HfPdSi2 in Pmma, No. 51 was studied in DFT (PBEsol) (remark: doubtful: it includes the strain energy of another functional's geometry), where its formation energy equals -0.58 eV per atom.
Within PET-MAD-S 1.6+D3(BJ) (machine-learned potential), HfZrGeSiO8 in I-4 (-0.8% biaxial strain in the (001) plane) is found to have a V/N of 9.9 A^3/atom.
InP (biaxially strained by +2.4% in the (001) plane, cell otherwise fixed) was studied in SevenNet-l3i5+D3(BJ) (machine-learned potential), where its E(ε) − E(0) equals 13.94 meV per atom and its average of the two in-plane principal stresses (tension taken as positive) equals 3.395 GPa.
When CoFe (Pm-3m) is measured, the volume is 11.66 Å³/atom (diffraction). Within DFT (PBEsol), CsCl-type CoFe is found to have a V/N of 11.1 A^3/atom.
InN was studied in PBEsol+D3(BJ), where its lowest zone-centre optic mode frequency (negative when imaginary) equals 75.70 1/cm.
Within MACE-MPA-0 (machine-learned potential), SiGe7 in P-43m (+2% biaxial strain in the (110) plane) is found to have a V/N of 23.5 A^3/atom.
BCsSe3 in P2_1/c, No. 14 was studied in HSE06@PBE, where its calculated minimum vertical band gap equals 2.666 eV.
L12 LaTl3 in Pm-3m, No. 221 was studied in DFT (PBEsol), where its c44 equals 28.76 GPa.
Within TPSS, Si6VW2 in C2/m, No. 12 is found to have a DOS near EF (about ±0.2 eV) of 0.306 states/eV per atom.
An isolated sheet of CdCl2 was studied in DFT-LDA, where its E_vac − E_VBM equals 7.98 eV.
FeSi-type RuSi in P2_13, No. 198 was studied in CHGNet 0.3.0 (machine-learned potential), where its c11 equals 116.3 GPa, its c12 equals 181.8 GPa and its c44 equals 25.98 GPa.
O4TaTi in Cmmm, No. 65 was studied in SCAN, where its calculated band gap Eg equals 0.00 eV.